We ran r2SCAN on tetragonal Fr2CaCl4 [#139] and found that its static dielectric constant ε0 is 7.0.
We ran PBEsol on triclinic Sr2TlInBr5Cl [#1] and found that its static dielectric constant ε0 is 10.4.
We ran r2SCAN on tetragonal ordered Mg0.5Cd0.5Se [#115] (-1.5% biaxial strain parallel to (100)) and found that its static dielectric constant ε0 is 8.0.
When trigonal RbPdO6Br [#149] is calculated with LDA, the static dielectric constant ε0 is 8.3.
We ran PBEsol on triclinic NaAlSnTeSe3 [#1] (external pressure of 2 GPa) and found that its static dielectric constant ε0 is 10.4.
We ran r2SCAN on post-perovskite MgGeO3 [Cmcm] (+1% biaxial strain in the (100) plane) and found that its static dielectric constant ε0 is 26.8. Experiment gives unstrained MgGeO3 (Pbca) a static permittivity of 6.8 (polycrystal, microwave dielectric measurement).
We ran PBEsol on monoclinic FrKBrCl [#10] and found that its static dielectric constant ε0 is 6.6.
When tetragonal NaGaGeSe4 [#82] is calculated with PBEsol, the static dielectric constant ε0 is 9.2.